{"compound": "NbMn4In", "space_group": "F-43m", "system": "Hg_In, 1 of 4 replaced", "method": "r²SCAN", "electronic DOS in a window of about ±0.4 eV centered on the Fermi energy [states/eV per atom]": 0.698, "spin polarisation in the vicinity of the Fermi level [%]": -8.53, "net spin magnetic moment per cell [Bohr magnetons]": 45.03, "maximum atom-resolved spin moment [Bohr magnetons]": 3.636}
{"compound": "MgYCo2Cu2", "space_group": "Imm2", "method": "r²SCAN+SOC", "total magnetic moment per atom [Bohr magnetons per atom]": 0.3}
{"compound": "CuCNS", "space_group": "P63mc", "method": "r²SCAN", "lattice constant a [Å]": 3.785, "c-axis lattice parameter [Å]": 10.92, "measured": "a = 3.85, c = 10.938 Å"}
{"compound": "GeAl2O4", "space_group": "Ama2", "system": "Cd_Al, 1 of 12 replaced", "method": "PBE0", "remark": "doubtful", "theoretical largest eigenvalue gap in the neighborhood of the Fermi level [eV]": 2.814}
{"compound": "(001) B27 FeB surface", "system": "t_film = 5.9 Å", "method": "LDA", "total magnetic moment per atom [Bohr magnetons per atom]": 0.9}
{"compound": "ZrFeRhGa", "space_group": "F-43m", "method": "LDA", "electronic DOS in a window of about ±0.4 eV centered on the Fermi energy [states/eV per atom]": 0.424}
{"compound": "NbIrIn", "space_group": "P-62m", "system": "(10-10) surface, 13.3 Å film", "method": "LDA", "electronic DOS in a window of about ±0.2 eV centered on the Fermi energy [states/eV per atom]": 0.579}
{"compound": "Mg2LaZn4", "space_group": "I4/mmm", "method": "SevenNet-l3i5 (machine-learned potential)", "heat of formation [eV/atom]": -0.3}
{"compound": "(11-20) Rb2AgRhCl6 surface", "space_group": "P-3m1", "system": "t_film = 10.4 Å", "method": "LDA", "theoretical E_g [eV]": 0.9}
{"compound": "MgGa3", "space_group": "I4/mmm", "system": "Li substituting for Ga (site 1 of 2), 16.7% Li", "method": "LDA", "electronic DOS in a window of about ±0.4 eV centered on the Fermi energy [states/eV per atom]": 0.345}
{"compound": "Sr2Ni4SnSb3", "space_group": "P-4m2", "method": "vdW-DF-cx", "electronic DOS in a window of about ±0.4 eV centered on the Fermi energy [states/eV per atom]": 0.615}
{"compound": "Pd3Ni", "space_group": "I4/mmm", "method": "HSE06", "remark": "doubtful: the run may have ended in a false, metastable or unconverged electronic or spin state", "electronic DOS in a window of about ±0.2 eV centered on the Fermi energy [states/eV per atom]": 0.594, "spin polarisation in the vicinity of the Fermi level [%]": -72.99, "maximum atom-resolved spin moment [Bohr magnetons]": 1.369}
{"compound": "LaRhSi", "space_group": "P213", "system": "(001) surface, 9.5 Å film", "method": "r²SCAN", "mean nearest-neighbor separation [Å]": 2.499, "film thickness t from the outermost nuclear positions [Å]": 8.131, "shortest interatomic distance [Å]": 2.300}
{"compound": "Mg8Ru3RhIr2Au2", "space_group": "Pm", "method": "optB88-vdW", "remark": "doubtful: the average over energy may be far from the value at the Fermi level itself, and can even change the other way", "electronic DOS in a window of about ±0.4 eV centered on the Fermi energy [states/eV per atom]": 0.843}
{"compound": "Au12In3Bi", "space_group": "Amm2", "system": "In_i⁰, 32-site supercell, all Δμ = 0 relative to the elemental phases", "method": "PET-OMAD-S (machine-learned potential)", "remark": "doubtful: the cell, or its vacuum, may be too small for this result", "ΔE_f [eV]": 1.7}
{"compound": "TiAlV2C4", "space_group": "C2/m", "method": "PBEsol", "heat of formation [eV/atom]": -0.4}
{"compound": "HfCu2In", "space_group": "Fm-3m", "system": "(110) surface, 8.9 Å film", "method": "r²SCAN+SOC", "remark": "doubtful: it includes the strain energy of another functional's geometry", "surface energy σ [J m⁻²]": 1.6}
{"compound": "(001) AgCuAl surface", "space_group": "P21/m", "system": "t_film = 8.2 Å", "method": "PBEsol", "electronic DOS in a window of about ±0.2 eV centered on the Fermi energy [states/eV per atom]": 0.286}
{"compound": "FeCoPt2", "space_group": "I4/mmm", "system": "(100) surface, 5.7 Å film", "method": "PBEsol+DMFT", "largest long-lived d-shell local moment in the paramagnetic state [Bohr magnetons]": 2.934, "largest instantaneous d-shell moment m_inst [Bohr magnetons]": 3.057}
{"compound": "Li4BaAs2", "space_group": "R-3m", "system": "(10-11) surface, 11.4 Å film", "method": "GW (G₀W₀@PBEsol)", "theoretical minimum vertical band gap [eV]": 2.098}
{"compound": "In4AlP4Sb", "space_group": "Cm", "system": "neutral In vacancy (site 2 of 4), 30-atom cell", "method": "vdW-DF-cx+SOC", "remark": "doubtful: the moment doesn't fit the electron count, so bands are partly filled on this k-mesh", "theoretical E_gap (HOMO-LUMO) [eV]": 0.000}
{"compound": "(110) Tl2RuCl2Br4 surface", "space_group": "C2/m", "system": "t_film = 11.3 Å", "method": "HISS", "maximum atom-resolved spin moment [Bohr magnetons]": 1.629}
{"compound": "TiVSi4", "space_group": "C2/m", "method": "r²SCAN+rVV10", "heat of formation [eV/atom]": -0.4}
{"compound": "Li3Ba3SbBi2", "space_group": "P-62m", "method": "vdW-DF-cx", "heat of formation [eV/atom]": -0.9}